At the r2SCAN+U level, tetragonal CuFe2O4 (I41/amd) shows an average volume per atom of 11 Å3/atom.

According to r2SCAN, BiAlO3 (P212121) has an average volume per atom of 15 Å3/atom.

According to r2SCAN, La4CuMn3P3O4Te (Pmm2) has an average volume per atom of 19 Å3/atom.

At the r2SCAN+U level, Li2MgO2 (Ibca) (no spin) shows an average volume per atom of 10 Å3/atom.

At the HSE06 level, Ca2RuSbO7 (Imma) shows an average volume per atom of 12 Å3/atom.

At the r2SCAN+rVV10 level, thallium fluorosilicate (Fm-3m) shows an average volume per atom of 16 Å3/atom.

According to r2SCAN, CaNb4O6 (P4/mmm) has an average volume per atom of 13 Å3/atom.

According to r2SCAN, Mg8GeSi3O16 (Pm) has an average volume per atom of 10 Å3/atom.

Experimentally, SrC2 (C2/c) has a volume of 19.25 Å³/atom (diffraction). According to r2SCAN, strontium acetylide (C2/c) has an average volume per atom of 18 Å3/atom.

According to r2SCAN, Hf2ZrWN6 (Pmm2) has an average volume per atom of 11 Å3/atom.

At the r2SCAN level, Sr2Y2O5 (Pnnm) shows an average volume per atom of 15 Å3/atom.

At the r2SCAN+rVV10 level, Ag2Bi2O3 (P21/c) shows an average volume per atom of 18 Å3/atom.

At the r2SCAN level, K2Na3B3 (P-3m1) shows an average volume per atom of 35 Å3/atom.

When LiBeAs (P4/nmm) is measured, the volume is 14.57 Å³/atom (diffraction). At the r2SCAN level, LiBeAs (P4/nmm) shows an average volume per atom of 14 Å3/atom.

According to r2SCAN, Ba3Gd4O9 (R32) has an average volume per atom of 18 Å3/atom.

At the r2SCAN level, Ni6CoMn8O23F (P1) shows an average volume per atom of 9 Å3/atom.

At the r2SCAN level, BaSrCu2S3 (C2/m) shows an average volume per atom of 22 Å3/atom.

According to r2SCAN, ScZr8Co9Ni3Sn9 (P31m) has an average volume per atom of 18 Å3/atom.

At the r2SCAN+rVV10 level, Sc(AsF6)F2 (P21/c) shows an average volume per atom of 15 Å3/atom.

In experiments on Cu3WO6 (Pa-3), the volume is 11.75 Å³/atom (diffraction). At the r2SCAN+U level, Cu3WO6 (R-3) shows an average volume per atom of 11 Å3/atom.

At the r2SCAN level, AmCo2 (I41/amd) shows an average volume per atom of 16 Å3/atom.

According to r2SCAN+rVV10, In3SbS4 (P-4m2) has an average volume per atom of 24 Å3/atom.

At the r2SCAN+rVV10 level, LaNi2Au3Sb4 (Pc) shows an average volume per atom of 21 Å3/atom.

At the r2SCAN level, CaMgRh2O5 (Pnma) shows an average volume per atom of 11 Å3/atom.

When Ag3F8 (P21/c) is measured, the volume is 13.71 Å³/atom (diffraction). According to r2SCAN, Ag3F8 (P21/c) has an average volume per atom of 14 Å3/atom.

According to r2SCAN+rVV10, Cr(NH3)4O(OH)·2H2O (Cm) has an average volume per atom of 8 Å3/atom.

According to r2SCAN, Ba5CAs2 (P1) has an average volume per atom of 39 Å3/atom.

In the lab, YAs (Fm-3m) shows a volume of 24.21 Å³/atom (diffraction). At the PBEsol level, rocksalt yttrium monoarsenide (Fm-3m) shows an average volume per atom of 24 Å3/atom.

At the r2SCAN+rVV10 level, Pd5Te4 (P-3m1) shows an average volume per atom of 21 Å3/atom.

According to r2SCAN, calcium digermanide (P-3m1) has an average volume per atom of 23 Å3/atom.

In experiments on CuCl (F-43m), the volume is 19.90 Å³/atom (diffraction). At the r2SCAN level, zinc-blende CuCl (F-43m) shows an average volume per atom of 19 Å3/atom.

According to HSE06+D3, K4NaBi11Fe12O38 (F-43m) has an average volume per atom of 14 Å3/atom.